DFT results

tetragonal Sr-Tl-In compound SrTl₂In [P4/mmm] / r2SCAN, from the optical spectrum / intraband plasma energy ħω_p: 7.26 eV
orthorhombic TiSnO₄ (titanium tin oxide) [Cmm2] / r2SCAN meta-GGA / theoretical minimum direct band gap: 2.42 eV
tetragonal ThZrF₈ (thorium zirconium fluoride) [P-4] / r2SCAN meta-GGA / theoretical density: 6.32 g/cm³ / cohesive energy (E_coh): 6.09 eV per atom
orthorhombic Mg₂ZrS₄ (magnesium zirconium sulfide) [Cmmm] / DFT-LDA / theoretical density: 3.29 g/cm³
hexagonal lithium fluoride (LiF) [P6₃/mmc] / r2SCAN meta-GGA / ΔHf: -3.13 eV per atom [expt.: LiF (Fm-3m): formation enthalpy -616.9 kJ/mol, or -3.197 eV/atom (298 K, NIST-JANAF thermochemical tables)]
cubic Li-Au-In compound Li₂AuIn [F-43m] / PBEsol with the coupling to phonons / Sommerfeld constant γ: 4.13 mJ/(mol K²)
AlI3 [P21/c] / HSE06 hybrid DFT / theoretical minimum direct band gap: 4.01 eV
cubic Li-Hg compound Li₇Hg [Fm-3m] / r2SCAN meta-GGA / cell volume per atom: 18.4 A^3/atom
rhombohedral PdSbPo [R3] / r2SCAN+rVV10 / net spin moment: 0.00 μ_B/atom
PmTaO4 [P2/c] / HSE06 hybrid DFT (remark: 4f levels left out) / theoretical bandgap: 5.61 eV
SrHg [Pm-3m] / r2SCAN meta-GGA / ΔHf: -0.58 eV per atom
hexagonal RhNb₃Se₆ (rhodium niobium selenide) [P6₃22] / r2SCAN, for the best-conducting or the mean polarisation (remark: above a zero of ε1 at 0.55 eV that is too damped to count) / lowest plasmon energy ħω_p (highest-conductivity or averaged polarization): 22.21 eV